| formula | symmetry | case | theory | remark | result | observed |
|---|---|---|---|---|---|---|
| CuMo | #123 | - | r²SCAN | - | enthalpy of formation 0.25 eV/atom | - |
| B2NAs | P-4m2 | - | PET-OMat-S (machine-learned potential) | - | enthalpy of formation 0.10 eV/atom | - |
| RuIrSi2 | P4/mmm | - | PET-OMat-S (machine-learned potential) | - | atomic volume 13.1 A^3/atom | - |
| orthorhombic PtSi | Pnma | - | PBEsol | without LO-TO splitting | highest phonon wavenumber at q = 0 (without LO–TO splitting) 410 cm^-1 | - |
| indium fluoride | #167 | - | PBEsol | - | density 4.750 g/cm3; average nearest-neighbor distance 2.084 Å; average In-site bond length (6 nearest neighbors) 2.084 Å | density = 4.39 g/cm³ (hexagonal, 298 K) |
| aluminum arsenide | - | - | PW91 | - | calculated Eg (direct) 2.059 eV | smallest direct gap = 3.02 eV (zincblende, 300 K, earlier measurement quoted from literature) |
| c-boron nitride | - | (110) in-plane biaxial strain of +3%, no out-of-plane cell relaxation | PBE+D3 | - | electron effective mass m* 0.39 m0 | - |
| CHfNTi | #156 | at the lattice parameters of HfMoCN | r2SCAN+D3(BJ)-ATM | - | density of electronic states g(E) within roughly 0.2 eV on either side of the Fermi level 0.558 states/eV per atom; avg. Fermi velocity vF 3.249 10⁵ m/s | - |
| AlGaN₃Sc | #107 | applied [110]–[001] shear of +4.5% | PBEsol | - | lowest ω_opt(Γ) (< 0 if imaginary) 135.9 cm^-1; isotropic average of the lattice thermal conductivity tensor at room temperature 4.951 W/m·K; lattice thermal conductivity perpendicular to the c axis at room temperature 5.734 W/m·K; lattice thermal conductivity parallel to c (300 K) 3.383 W/m·K; κl,avg (300 K, no isotope scattering) 4.957 W/m·K | - |
| LiC | Immm | - | r²SCAN | - | unit-cell edge length a 3.606 Å; b lattice parameter 4.815 Å; length of lattice vector c 5.345 Å; density 1.357 g/cm3; average nearest-neighbor distance 1.725 Å; shortest bond length from C to its first coordination sphere 1.252 Å | a = 3.652, b = 4.831, c = 5.434 Å (diffraction, on the paper's own axes), density = 1.3 g/cm³ (orthorhombic) |
| CaRu2P2 | I4/mmm | - | PBEsol | - | bulk resistivity at room temperature 15.5 uOhm cm | - |
| ZrTiN2 | P-6m2 | - | PBE | - | density of electronic states g(E) within roughly 0.2 eV on either side of the Fermi level 0.271 states/eV per atom; avg. Fermi velocity vF 5.275 10⁵ m/s | - |
| MoSe₄Sn | #82 | - | PBEsol | - | lowest ω_opt(Γ) (< 0 if imaginary) 16.97 cm^-1 | - |
| MgZnSe2 | R-3m | - | PBEsol | - | bulk modulus 73 GPa | - |
| BInN₂ | #115 | under biaxial strain of -2% in the (001) plane | PBEsol | - | lowest ω_opt(Γ) (< 0 if imaginary) 239.7 cm^-1 | - |
| hcp yttrium | #194 | under biaxial strain of +0.5% in the (0001) plane | PET-OMat-S (machine-learned potential) | without LO-TO splitting | highest phonon wavenumber at q = 0 (without LO–TO splitting) 144 cm^-1 | - |
| O3-NaO₂Sc | - | - | HSEsol | - | calculated Eg (direct) 6.517 eV | - |
| cesium hexachloroplumbate(IV) | #225 | under biaxial strain of +1.2% in the (001) plane | HSE06 | - | calculated Eg (direct) 2.550 eV | - |
| Pd₃Sn | #221 | at the lattice parameters of Ni₃Sn | PBEsol | - | density of electronic states g(E) within roughly 0.2 eV on either side of the Fermi level 0.277 states/eV per atom; avg. Fermi velocity vF 3.259 10⁵ m/s | - |
| AlRu₄Si₃ | #229 | - | WC | - | density of electronic states g(E) within roughly 0.4 eV on either side of the Fermi level 0.247 states/eV per atom | - |
| perovskite potassium magnesium fluoride | #221 | at p = 3 GPa | PW91 | - | electron effective mass m* 0.52 m0 | - |
| AlCoNbRh | #99 | - | PBEsol | doubtful | bare c-axis plasma frequency ωp,c 5.335 eV | - |
| ordered Ba₀.₂₅Ca₀.₇₅S | #221 | - | PET-OMAD-S (machine-learned potential) | - | enthalpy of formation -2.09 eV/atom | - |
| zinc sulfide | #216 | at the lattice parameters of ZnSe | B3LYP | - | calculated Eg (direct) 2.860 eV | unstrained ZnS (cubic, F-43m): band gap = 3.8 eV (single crystal) |